CsCl-type LuAu
functional: DFT (r2SCAN)
cell volume per atom: 21.6 Å³/atom
lab value: volume = 21.35 Å³/atom (diffraction)

ordered Sn0.5Si0.5O2 in Cmmm, pressurized to 3 GPa
functional: DFT-PBE
m_e*: 0.29 mₑ